1. Ba2CuO2F [R-3m], +2% biaxial strain in the (0001) plane: PBEsol static dielectric constant κ 14
2. ordered Sr2AsCl0.5Br0.5 [P2/m, No. 10], +2% biaxial strain in the (100) plane: r2SCAN static dielectric constant κ 14
3. LaAgOSe [P4/nmm, No. 129], +2% uniaxial strain along [001]: PBEsol (remark: doubtful) static dielectric constant κ 22
4. BaSrZnP2 [Cmc21, No. 36]: PBEsol (remark: doubtful) static dielectric constant κ 19
5. CdSnZn2Te4 [I-4]: PBEsol static dielectric constant κ 16
6. Ba3Sr3AsP2Br3 [Cm, No. 8]: PBEsol (remark: doubtful) static dielectric constant κ 14
7. MgCd5Te6 [R3]: r2SCAN static dielectric constant κ 10
8. RbCdClBr2 [P21/m]: r2SCAN+D3(BJ)-ATM static dielectric constant κ 8
9. ordered Cs0.5Rb0.5H2N [Pm, No. 6], -1.5% biaxial strain in the (001) plane: r2SCAN static dielectric constant κ 16
10. zinc aluminum selenide [P-42m, No. 111], +1.5% uniaxial strain along [110], other dimensions held: PBEsol+U static dielectric constant κ 9
11. CsBrF2 [R-3m, No. 166]: PBEsol static dielectric constant κ 8
12. La3NOS2 [C2/m, No. 12]: PBEsol static dielectric constant κ 18
13. NaRhS2 [P-3m1, No. 164], +2% uniaxial strain along [11-20]: r2SCAN static dielectric constant κ 12
14. NaLi2AcP2 [P-3m1, No. 164], -1.5% biaxial strain in the (0001) plane: PBEsol (remark: doubtful) static dielectric constant κ 25
15. BaTaNO2 [P4mm]: PBEsol (remark: doubtful) static dielectric constant κ 48 [experimental value: BaTaNO2 (alloy, Pm-3m): static permittivity 220 (film, low-frequency dielectric measurement)]
16. Al2SiO5 [Cmcm, No. 63]: r2SCAN static dielectric constant κ 11 [experimental value: Al2SiO5 (sillimanite, Pnma): static permittivity 9.3]
17. Cs3PS3 [R3m, No. 160], -0.75% uniaxial strain along [1-100]: r2SCAN static dielectric constant κ 9
18. YInN2 [I41/amd]: PBEsol (remark: doubtful: two programs disagree under PBEsol) static dielectric constant κ 49
19. ordered ZnS0.25Se0.75 [P3m1, No. 156], -1% biaxial strain in the (0001) plane: r2SCAN static dielectric constant κ 9
20. CsCaP [P4/nmm, No. 129], at 2 GPa: r2SCAN static dielectric constant κ 10
21. AlGa3TiO8 [Cm], at 10 GPa: r2SCAN static dielectric constant κ 24
22. cubic aluminum monophosphide, +3% biaxial strain in the (111) plane, other dimensions held: r2SCAN static dielectric constant κ 10 [experimental value: unstrained AlP (F-43m): static permittivity 9.8 (300 K)]
23. tantalum(V) oxide [C2/m, No. 12], +1% biaxial strain in the (100) plane: r2SCAN static dielectric constant κ 16 [experimental value: unstrained Ta2O5 (phase not stated): static permittivity 24 (approximate value)]
24. cesium bisulfide [P21/m, No. 11], +1% biaxial strain in the (010) plane, other dimensions held: r2SCAN static dielectric constant κ 7
25. YScIn2N4 [C2/m, No. 12], +2.4% biaxial strain in the (001) plane: PBEsol static dielectric constant κ 79
26. BaSb2Al2O7 [R32, No. 155], +2.4% uniaxial strain along [11-20], other dimensions held: PBEsol static dielectric constant κ 9
27. CaMg5Sb4 [P-3m1]: PBEsol (remark: doubtful) static dielectric constant κ 22
28. SrNiTeO6 [P312, No. 149], +1.2% biaxial strain in the (0001) plane: r2SCAN static dielectric constant κ 10
29. barium bromide iodide [Pnma, No. 62]: r2SCAN+D3(BJ) static dielectric constant κ 9 [experimental value: static permittivity 9.93 (orthorhombic, capacitance measurement)]
30. K2Al2P2S [C2/m, No. 12]: PBEsol static dielectric constant κ 12
31. Na2BaSrAs2 [P-4m2]: r2SCAN+D3(BJ) static dielectric constant κ 10
32. Cs2TaSBr5 [I4mm, No. 107]: PBEsol static dielectric constant κ 7